Simulation summary

According to GGA-PBEsol, the 2H-ZnS(11-20) surface (7.6 Å slab) has an electron affinity (EA) of 3.5 eV. Experimentally, ZnS (cubic, F-43m) has an electron affinity of 3.9 eV (298 K).
At the GGA-PBE level, TiNbAlC [P-3m1, #164] shows a mean density of states in a window of roughly ±0.4 eV centred on EF of 0.341 states/eV per atom.
At the PET-MAD-S 1.6 (machine-learned potential) level, a neutral Ge antisite on the Sn site in ordered Sn0.1Ge0.7Si0.2 [Cm, #8] (relative to the pure elements, supercell of 40 atoms) shows an E_f of -0.3 eV.
According to GGA-PBEsol, a neutral Cl monovacancy in vacancy-ordered double perovskite Rb2PtCl6 [Fm-3m, #225] (supercell size: 36 atoms) has a total magnetization of the cell of 0.998 μB and a highest spin moment of any atom of 0.469 μB.
According to SevenNet-0 (machine-learned potential), ordered BeSi0.75Ge0.25AsP [Cm, #8] has a compression modulus of 69 GPa.
At the GGA-PBEsol level, Ga substituting for Al in RhAl3 [Pm-3m] (1 in 24) shows an a-axis length of 3.841 Å, an average of the 12 shortest interatomic distances from the doping site of 2.723 Å and a relative change in mean atomic volume of 0.011 %.
At the GGA-PBEsol level, ZrGeO4 [Pmn21] (remark: doubtful) shows a unit-cell edge length b of 6.185 Å and a unit-cell parameter c of 9.101 Å.
At the optB88-vdW level, a film, in (110) orientation, of CoSi2 (slab thickness of about 9 Å) shows a mean density of states in a window of roughly ±0.2 eV centred on EF of 0.540 states/eV per atom.
At the GGA-PBEsol level, Ga4Al2P5Sb [P1, #1] shows an a-axis length of 3.931 Å, a unit-cell edge length b of 6.808 Å and a unit-cell parameter c of 10.40 Å.
According to GGA-PBEsol, a neutral Ti vacancy (site 1 of 2) in HfZrTi4N6 [P-1] (24-atom cell, from the pure elements) (remark: doubtful: it relaxed to a cell whose proportions differ from the given one's by over 8%) has an E_f of 3.8 eV.
According to GGA-PBE, a substitutional Zn atom in γ-Ni (12.5% Zn-doped) has a mean density of states in a window of roughly ±0.4 eV centred on EF of 1.221 states/eV per atom, a spin polarization near the Fermi level of -43.70 %, a total magnetization of the cell of 3.09 μB and a highest spin moment of any atom of 0.497 μB.
At the HSE level, W2CrN3 [P1, #1] shows a net spin moment of 0.5 μB per atom.
At the GGA-PBEsol level, the Mn3Sn(0001) surface [P6_3/mmc, #194] (4.2 Å slab) shows a mean density of states in a window of roughly ±0.2 eV centred on EF of 1.407 states/eV per atom, a spin polarization near the Fermi level of 7.52 % and a highest spin moment of any atom of 2.519 μB.
At the PET-OMat-S+D3(BJ) (machine-learned potential) level, Bi2Sb4Se2Te7 [C2/m, #12] shows a ΔEf of -0.2 eV atom⁻¹.
According to HSE06@PBE, a 2D slab of AgAlCl4 [C2/m, #12] (3 monolayers) has a calculated band gap of 4.6 eV.
According to r²SCAN, CsHF2 [I4/mcm] (remark: doubtful: it includes the strain energy of another functional's geometry) has a ΔEf of -2.4 eV atom⁻¹. As measured, it has a formation enthalpy of -923.9 kJ/mol (298.15 K, evaluated thermochemical table).
According to GGA-PBE, ZrTi2N3 [Immm, #71] has a lowest zone-center optical phonon frequency (negative if imaginary) of 180.9 cm-1.
According to PET-OMAD-S (machine-learned potential), a Sn substitutional on Ga (site 2 of 3) in ordered In0.25Ga0.75Sb [R3m, #160] (1 out of 12) has an energy of substitution of 0.4 eV.
At the GGA-PBE level, the (100) surface of Al3NAs2 [I-4m2] (3.8 Å film) shows a surface formation energy of 0.5 J/m^2.
At the MACE-MPA-0 (machine-learned potential) level, the CoPd(10-10) surface [P6_3/mmc, #194] (6.9 Å slab) shows a surface formation energy of 1.5 J/m^2.
According to GGA-PBEsol, a Ti substitutional on Ta in TaMoN2 [P-6m2, #187] (1 out of 9) has an energy of substitution of -1.6 eV.
According to LDA, an Y substitutional on Hf in rock-salt HfC [Fm-3m, #225] (1 out of 16) has an energy of substitution of 2.1 eV.
According to MACE-MPA-0 (machine-learned potential), the AuAlSn2(11-20) surface [P-3m1, #164] (4.5 Å slab) has a surface formation energy of 0.5 J/m^2.
At the GGA-PBEsol level, ordered In0.75Ga0.25Sb [P-43m, #215] shows an atomic volume of 33 Å3/atom.
At the GGA-PBEsol level, the α-CdSO4(100) surface (9.8 Å slab) shows an ionisation energy of 7.6 eV.
According to GGA-PBEsol, the (101) surface of KFe2As2 [I4/mmm] (7.1 Å film) has an electron work function of 4.0 eV.
According to PBE+D3(BJ), InGaSe2 [P63mc] has a directionally averaged hole effective mass (harmonic mean) of 0.135 m0, a Hill shear modulus of 16.27 GPa, a Hill-averaged Young's modulus of 41.05 GPa, an elastic stiffness c11 of 74.35 GPa and an elastic stiffness c12 of 21.95 GPa.
According to GGA-PBE, TaNbTc2 [Fm-3m] (remark: doubtful) has a mean density of states in a window of roughly ±0.2 eV centred on EF of 0.325 states/eV per atom.
At the GGA-PBE level, Ag substituting for Pd (next to 4 Au and 8 Pd) in MgPd6Au [P4/mmm] (1 in 24) shows a mean density of states in a window of roughly ±0.4 eV centred on EF of 0.800 states/eV per atom.
At the MACE-MPA-0 (machine-learned potential) level, ordered ZnS0.25Se0.25Te0.5 [Pmm2, #25] shows an atomic volume of 26 Å3/atom.
According to CHGNet 0.3.0 (machine-learned potential), the C40 CrSi2(0001) surface (4.2 Å slab) has a surface formation energy of 0.6 J/m^2.
At the LDA level, a P substitutional on Si (next to 3 C) in Si3C [R-3m, #166] (4.17% P-doped) shows a mean density of states in a window of roughly ±0.4 eV centred on EF of 0.251 states/eV per atom.